Calculated properties

trigonal Ta3Co7MoAl in P3m1; HSEsol; net magnetic moment μ: 1.15 μB/atom
Y2AsSb in P-6m2; r2SCAN; computed VBM–CBM gap: 0.00 eV
K2AgRhCl6 in Fm-3m; PET-OMAD-S (machine-learned potential); formation energy: -1.16 eV per atom
monoclinic C5H13Cl3N2Zn in P21; LDA; computed minimum vertical band gap: 4.876 eV
Ag8Cu in C2/m, +4.5% biaxial strain in the (100) plane, other dimensions held; r2SCAN; mean nearest-neighbour (NN) spacing: 2.846 angstrom; shortest Cu–X distance (X in the first shell): 2.736 angstrom; longest Cu–neighbour distance in the first coordination sphere: 3.118 angstrom
trigonal Cr6N in P-31m; MACE-MPA-0 (machine-learned potential); volume: 11.2 Å³/atom
trigonal ZrTiSnS6 in P3m1; r²SCAN+rVV10; hole effective mass (harmonic mean over directions): 0.913 m_e
monoclinic CuHg2GaSe3S in Cc; MACE-MPA-0 (machine-learned potential); GH: 17.63 GPa; E_VRH: 47.11 GPa; highest zone-center phonon frequency of the computed cell: 275.3 cm^-1; energy relative to the Cm ordering with 67% unlike pairs: 1.541 meV per atom; Hill-averaged Poisson ratio: 0.336; longitudinal wave speed cL in a polycrystal: 3.310 km/s
GaAl3PAs3 in P3m1; GFN1-xTB (tight binding); volume: 22.0 Å³/atom
tetragonal Nb2MoIr in P4/mmm; WC; mean density of states in a window of roughly ±0.2 eV centred on EF: 0.755 states/eV per atom; average electron speed at the Fermi level: 4.009 10⁵ m/s
cubic krypton difluoride in Fm-3m, 4 GPa; r²SCAN+D3(BJ); volume: 16.5 Å³/atom
orthorhombic Mn3B4 in Immm, under biaxial strain of -0.8% in the (100) plane; PBEsol; mean density of states in a window of roughly ±0.2 eV centred on EF: 0.619 states/eV per atom; spin polarization ratio near the Fermi energy: 15.86 %; maximum local spin moment: 1.572 μB; strain-induced change in total energy: 1.912 meV per atom; half-trace of the in-plane stress tensor (compression negative): -4.364 GPa [lab value: unstrained Mn3B4 (Immm): ordered moment = 2.92 μB (for Mn, the larger of two Mn sites' saturated moments, by neutron diffraction)]